Computed values

PBEsol gives anatase (TiO2) (pressure: 12 GPa) a volume per atom of 10.7 Å³/atom. Experimentally, TiO2 (I41/amd) at ambient pressure has a volume of 11.36 Å³/atom (diffraction).
PBEsol gives HfSiO4 (space group P21) (-3% (001) biaxial strain, out-of-plane dimension fixed) a mean nearest-neighbour distance of 1.723 Å, a minimum first-shell coordination distance d_min of Hf of 1.919 Å and a longest Hf–neighbour distance in the first coordination sphere of 1.947 Å.
PBEsol predicts that PbRu2HfO6 (space group P4/mmm) has a formation energy per atom of -1.23 eV atom⁻¹.
PBEsol gives Hf4AlSiC2 (space group Pm) (at 20 GPa) a calculated band gap of 0.00 eV.
PBE gives ordered YSc0.5In0.5N2 (space group R3m) (-1.2% isotropic strain within the (0001) plane) a calculated band gap of 0.77 eV.
WC gives TiNbCu2 (space group Pmm2) (pressure: 8 GPa) a density of states within about 0.2 eV of the Fermi energy of 0.691 states/eV per atom and an average electron speed at the Fermi level of 3.948 10⁵ m/s.
PBE predicts that ordered Hf0.5Zr0.5O2 (space group P-4m2) (under uniaxial strain of +3% in the [110] direction) has a lattice constant a of 3.647 Å, a c of 5.239 Å, a calculated density of 7.959 g/cm³, a mean nearest-neighbour distance of 2.081 Å, a minimum first-shell coordination distance d_min of Zr of 2.086 Å and a longest Zr–neighbour distance in the first coordination sphere of 2.086 Å.
r2SCAN predicts that ordered In0.6Al0.4As (space group Cm) (-0.75% isotropic strain within the (001) plane) has a volume per atom of 25.8 Å³/atom.
PW91 gives NbMoN2 (space group P-3m1) (under uniaxial strain of -1% in the [0001] direction) a density of states within about 0.2 eV of the Fermi energy of 0.383 states/eV per atom.
LDA predicts that a 2D slab of ZrSn3S8 (remark: doubtful: the differences between the cells may be largely numerical noise or rounding) has an electron effective mass m* of 0.36 m_0.
optB88-vdW predicts that smithsonite (ZnCO3) (space group R-3c) has an electron effective mass m* of 0.69 m_0.
revTPSS predicts that SrAl2ZrO6 (space group P4/mmm) has an electron effective mass m* of 0.58 m_0.